{"formula": "Sr₂PrSbO₆", "sg": "P2₁/c", "experiment": "a = 5.879 Å (powder X-ray diffraction, on the paper's own axes)", "xc": "DFT-PBEsol", "a [Å]": 5.849, "cell length b [Å]": 5.974, "lattice parameter c [Å]": 10.16}
{"formula": "cubic In₂O₃", "case": "Mn_In (site 1 of 2), 1/16 substitution", "xc": "DFT-r2SCAN", "a [Å]": 10.12, "average bond length at the dopant site (6 nearest neighbors) [Å]": 2.066, "relative variation of the volume per atom [%]": -1.275}
{"formula": "In₂TiFCl₄", "sg": "P4/mmm", "xc": "DFT-PBEsol", "a [Å]": 7.252, "lattice parameter c [Å]": 3.906, "calculated density [g/cc]": 3.543, "avg. NN distance r_NN [Å]": 2.497, "average distance between Ti and its 2 nearest neighbours [Å]": 1.953}
{"formula": "Au₃Bi₅Sb", "sg": "P31m", "xc": "DFT-PBEsol", "a [Å]": 6.773, "lattice parameter c [Å]": 5.902, "calculated density [g/cc]": 12.45, "avg. NN distance r_NN [Å]": 2.865, "shortest nearest-neighbor distance [Å]": 2.789}
{"formula": "cinnabar HgTe", "case": "Pt_Hg, 1/12 substitution", "xc": "DFT-r2SCAN", "a [Å]": 4.565, "lattice parameter c [Å]": 10.42, "average bond length at the dopant site (2 nearest neighbors) [Å]": 2.629, "relative variation of the volume per atom [%]": -4.261}
{"formula": "Ga₂Te₃", "sg": "I4₁md", "case": "Sb_Te (2-fold site), 1/18 substitution", "xc": "DFT-HSE06", "a [Å]": 7.757, "lattice parameter c [Å]": 11.99, "average bond length at the dopant site (2 nearest neighbors) [Å]": 2.642, "relative variation of the volume per atom [%]": -0.073}
{"formula": "MgCu₂SnSe₄", "sg": "P-42m", "xc": "DFT-r2SCAN", "a [Å]": 5.796, "lattice parameter c [Å]": 5.714}
{"formula": "ordered Hg₀.₄Zn₀.₆Te", "sg": "R3m", "xc": "DFT-HSE06", "a [Å]": 4.464, "lattice parameter c [Å]": 54.75, "calculated density [g/cc]": 6.514, "avg. NN distance r_NN [Å]": 2.696, "shortest nearest-neighbor distance [Å]": 2.654}
{"formula": "Na₃TaS₄", "sg": "I-42m", "case": "Cd_Na (site 1 of 2), 1/15 substitution", "xc": "DFT-r2SCAN", "a [Å]": 6.132, "lattice parameter c [Å]": 11.86, "average bond length at the dopant site (4 nearest neighbors) [Å]": 2.664, "relative variation of the volume per atom [%]": -0.776}
{"formula": "YPd2Si", "sg": "P63/mmc", "xc": "DFT-r2SCAN", "a [Å]": 4.265, "lattice parameter c [Å]": 9.139, "calculated density [g/cc]": 7.607, "avg. NN distance r_NN [Å]": 2.651, "shortest nearest-neighbor distance [Å]": 2.556}
{"formula": "Nb₄VRu", "sg": "P4/mmm", "xc": "DFT-r2SCAN", "a [Å]": 3.199, "lattice parameter c [Å]": 9.658}
{"formula": "GeSbTe₃", "case": "Se_Sb in a sheet, 1/8 substitution", "xc": "DFT-r2SCAN", "a [Å]": 4.112, "cell length b [Å]": 7.087, "geometric thickness (center to center of the outermost atoms) [Å]": 7.371, "average bond length at the dopant site (6 nearest neighbors) [Å]": 2.939, "change in the in-plane area per atom [%]": -0.239}